Calculated properties

Ac2SeSBr2 (space group P-4m2), +0.5% biaxial strain in the (001) plane by r²SCAN (remark: without LO-TO splitting) => maximum zone-center phonon frequency (no LO-TO splitting) 209 cm^-1
O6ScTaZr (space group P42nm) by HSE06 (remark: without LO-TO splitting) => maximum zone-center phonon frequency (no LO-TO splitting) 841 cm^-1
Ag2BeS4Ti (space group I-42m), uniaxially strained by -3% along [100] by PBEsol (remark: without LO-TO splitting) => maximum zone-center phonon frequency (no LO-TO splitting) 486 cm^-1
NiAs-type NbS (space group P63/mmc), +3% biaxial strain in the (10-10) plane by vdW-DF3-opt1 (remark: without LO-TO splitting) => maximum zone-center phonon frequency (no LO-TO splitting) 358 cm^-1
AsBr2Pb4Sb (space group P2/m) by PET-OMat-S (machine-learned potential) (remark: without LO-TO splitting) => maximum zone-center phonon frequency (no LO-TO splitting) 134 cm^-1
NaAgHgGeSSe3 (space group P1), +2% biaxial strain in the (010) plane, other dimensions held by r²SCAN (remark: without LO-TO splitting) => maximum zone-center phonon frequency (no LO-TO splitting) 350 cm^-1
β-InSe, uniaxially strained by +1% along [1-100] by r²SCAN+D3(BJ) (remark: without LO-TO splitting) => maximum zone-center phonon frequency (no LO-TO splitting) 227 cm^-1 [experiment: unstrained InSe (P63/mmc): highest zone-centre phonon = 227 cm⁻¹ (micro-Raman at room temperature)]
TiPdAl (space group P63/mmc), +2% biaxial strain in the (0001) plane by PBEsol (remark: without LO-TO splitting) => maximum zone-center phonon frequency (no LO-TO splitting) 284 cm^-1
MgPb2Sn2Te5 (space group Imm2) by PBEsol (remark: without LO-TO splitting) => maximum zone-center phonon frequency (no LO-TO splitting) 184 cm^-1
Li7O2Cl3 (space group I4/mmm) by MACE-MPA-0 (machine-learned potential) (remark: without LO-TO splitting) => maximum zone-center phonon frequency (no LO-TO splitting) 593 cm^-1
LiVSe3 (space group Cm) by r²SCAN (remark: without LO-TO splitting) => maximum zone-center phonon frequency (no LO-TO splitting) 420 cm^-1
As2In7P5 (space group R3m) by PBEsol (remark: without LO-TO splitting) => maximum zone-center phonon frequency (no LO-TO splitting) 325 cm^-1